Simulation summary

Formula; Symmetry; Case; observed; Method; Remark; Result
ordered ScIn0.5Al0.5O3; R3, #146; under biaxial strain of -1% in the (0001) plane; -; MACE-MPA-0 (machine-learned potential); -; volume 11.2 Å³/atom
B1 TaC; -; -; -; PBE; without LO-TO splitting; highest zone-center phonon frequency 549 cm-1
Al2GaAs3; P3m1, #156; -; -; PBEsol; -; bulk modulus 72 GPa
ordered In0.25Ga0.75Te0.5Se0.5; P3m1, #156; -1% strain applied along the [0001] axis; -; PBE+D3(BJ); without LO-TO splitting; highest zone-center phonon frequency 282 cm-1
AlAgCo2; P-6m2, #187; -; -; WC; -; volume 12.8 Å³/atom
ordered Sn0.25Ge0.25Si0.5O2; Imm2, #44; -; -; PBEsol; -; static dielectric constant 29.3
hexagonal MoP; -; under biaxial strain of +1.2% in the (0001) plane; unstrained MoP (P-6m2): volume 14.35 Å³/atom (diffraction); r2SCAN; -; volume 14.7 Å³/atom
NiCoFe; Imm2, #44; uniaxial ε_[100] = +2%, ε_⊥ = 0; -; MEAM (force field); -; "energy relative to the unstrained cell 4.065 meV/atom; uniaxial stress, positive in tension 5.531 GPa"